rhombohedral RbKBaSnI₆ (space group R3)
functional: GGA-PBEsol
volume: 48.1 Å³ per atom

tetragonal TiTaGe (space group I4/mmm)
functional: r²SCAN
volume: 17.0 Å³ per atom

orthorhombic LaAuIn₂Si (space group Imm2)
functional: HSE
volume: 23.2 Å³ per atom

Rb2ScGaBr6 (space group R-3)
functional: PET-OMAD-S (machine-learned potential)
volume: 33.3 Å³ per atom

hexagonal Be₅Hf (space group P6/mmm)
functional: GGA-PBEsol
volume: 10.0 Å³ per atom

TiAl3-type TaPd₃
functional: GGA-PBEsol
volume: 14.9 Å³ per atom
experimental value: volume 15.01 Å³/atom (diffraction)

tetragonal Mg₂ScSn (space group P4/mmm), at 4 gigapascals
functional: LAK
volume: 20.9 Å³ per atom

TlGaSSe (space group C2/m), -3% uniaxial strain along [100]
functional: SCAN+rVV10
volume: 25.4 Å³ per atom

AgCuGa2S2Te2 (space group C2)
functional: HSE
volume: 24.5 Å³ per atom

FeSi (space group Pm-3m), -1% biaxial strain in the (110) plane
functional: TM
volume: 10.1 Å³ per atom

Mn2Ge (space group P63/mmc)
functional: r²SCAN+rVV10
volume: 13.6 Å³ per atom

monoclinic VPb₂Br₆ (space group C2/m)
functional: r²SCAN+rVV10
volume: 29.3 Å³ per atom